compound; space group; case; method; result; measured
potassium metaborate (KBO2); R-3m; -; HSE06; volume per atom 19.5 Å³/atom; KBO2 (R-3c): volume = 14.37 Å³/atom (diffraction)
PaZn2Al2; I4/mmm; -; r2SCAN; ΔEf -0.24 eV per atom; -
lead monosulfide (PbS); I41/amd; -; r2SCAN+rVV10; "density 7.68 g/cc; formation energy ΔEcp relative to the most competing phases 21 meV/atom; E_coh 3.74 eV per atom"; "PbS (Fm-3m): cohesive energy = 574.2 kJ/mol, or 2.976 eV per atom (298.15 K, atomisation enthalpy at 298 K); PbS (cubic, Fm-3m): density = 7.5 g/cm³ (299 K)"
NaCl-type copper monobromide; -; -; r2SCAN; static relative permittivity 77.6; CuBr (zincblende, F-43m): static permittivity = 8 (at 3 MHz)
RhPb2; I4/mmm; -; r2SCAN+rVV10; volume per atom 23.3 Å³/atom; RhPb2 (I4/mcm): volume = 21.64 Å³/atom (diffraction)
Fe8C; I4/mmm; -; r2SCAN; "highest magnetic moment on any atom 3.02 μB; saturation magnetisation μ_0M_s 2.34 T; Fermi-level spin polarization magnitude 17 %; ferromagnetic stabilization energy relative to the lowest competing magnetic order 136 meV per magnetic atom"; -
NaTl2VO4; Imm2; -; r2SCAN; volume per atom 20.1 Å³/atom; -
LiCdGa; P6/mmm; -; r2SCAN; magnetization M 0.00 Bohr magnetons per atom; -
LaBe2Ga2; I4/mmm; -; PBEsol; volume per atom 16.5 Å³/atom; -
KAgO; I4/mmm; -; G0W0@r2SCAN (with r2SCAN's spin-orbit coupling added); "calculated direct QP gap (G₀W₀+SOC) 3.51 eV; calculated Eg,dir − Eg (G0W0+SOC) 0.32 eV"; -
calcium zirconium borate (CaZr(BO3)2); R-3c; -; HSE06; calculated bandgap energy 6.33 eV; -
CaCdGe2N4; I-4; -; a calculation of effective masses (r2SCAN on HSE06's structure, without spin-orbit coupling); "r²SCAN mean hole effective mass mh* 2.49 m₀; electron DOS mass 0.20 m₀; smallest principal value of the conduction-band effective mass tensor 0.20 m₀; heaviest principal electron mass 0.21 m₀; interband spacing to the next-higher band at the electron band edge 2.19 eV; hole density-of-states effective mass 8.05 m₀"; -
antifluorite dipotassium selenide; Fm-3m; -; full matrix elements in PBEsol, on HSE06's bands; mobility of holes computed using the full matrix elements 0 cm² V⁻¹ s⁻¹; -
GeSi2O6; C2; -; HSE06; calculated smallest valence-to-conduction band separation at the same k-point 6.99 eV; -
ZnGeTe2; P3m1; -; r2SCAN; volume per atom 28.6 Å³/atom; -
ordered Zr0.5Ti0.5O2; Pc; -; r2SCAN; "density 5.13 g/cc; formation energy ΔEcp relative to the most competing phases 16 meV/atom; E_coh 7.14 eV per atom"; Zr0.5Ti0.5O2 (orthorhombic, Pbcn): density = 5.06 g/cm³
demicheleite-(I) (bismuth thioiodide); -; -; r2SCAN+D4; "minimum splitting between the top two valence bands near the VBM 0.00 eV; hole effective mass in the lightest direction 0.97 m₀; highest hole effective mass in any crystal direction 1.94 m₀; energy separation between the highest and second-highest valence bands at the VBM k-point 0.12 eV; heaviest directional mass among electrons and holes 1.94 m₀"; -
(SCl2)(Br2); Pmmn; -; evGW0; calculated bandgap energy 2.71 eV; -
2H-NbTe2; P63/mmc; -; r2SCAN+rVV10, from the optical spectrum; Drude plasma frequency 1.53 eV; -
Ga4P4Se3S13; P1; -; evGW0; calculated bandgap energy 3.93 eV; -
KBiO2; Cm; -; r2SCAN; ΔEf -1.38 eV per atom; -
HgZnGeSe4; I-4; -; r2SCAN+rVV10; "density 6.00 g/cc; E_coh 2.90 eV per atom"; -
lanthanum carbide (LaC2); Cmcm; -; r2SCAN; magnetization M 0.00 Bohr magnetons per atom; -
scheelite-type lanthanum orthoarsenate; -; -; r2SCAN; static relative permittivity 14.5; -
dirhodium trisulfide (Rh2S3); Pbcn; -; r2SCAN; calculated smallest valence-to-conduction band separation at the same k-point 0.46 eV; band gap = 0.8 eV (orthorhombic, thermal gap)
Cs2Ca(SeO3)2; R-3m; -; HSE06; calculated smallest valence-to-conduction band separation at the same k-point 5.98 eV; -
cristobalite-type phosphoryl nitride; I212121; -; r2SCAN; volume per atom 12.4 Å³/atom; -
Al3NbO6; R3m; temperature: 300, grain: 20; r2SCAN; "lattice thermal conductivity along the most conductive direction at 300 K (BTE, r2SCAN) 19.99 W/mK; minimum over directions of the lattice thermal conductivity κl at 300 K from r2SCAN Boltzmann transport 12.61 W/mK; κL anisotropy (max/min) at 300 K from the r²SCAN phonon BTE 1.58; isotopically pure average lattice thermal conductivity at 300 K (r2SCAN, BTE) 17.55 W/mK; ⟨Γ/ω⟩ (phonon BTE, r2SCAN, 300 K) 1.7 %; proportion of κL due to wave-like phonon tunnelling at 300 K (Boltzmann equation, r2SCAN) 3 %"; -
V4AlGeC2; P-6m2; -; r2SCAN; ρ(300 K) for 8 nm × 8 nm wire from r2SCAN 21.4 μΩ-cm; -
Ba2HfSe4; I4/mmm; -; r2SCAN+rVV10; static relative permittivity 34.9; -
Sc2Sn7; Pmmn; -; r2SCAN; ΔEf -0.27 eV per atom; -
K2HgI4; P-4m2; -; HSE06; ΔEf -1.06 eV per atom; K2HgI4 (phase not stated): formation enthalpy = -775 kJ/mol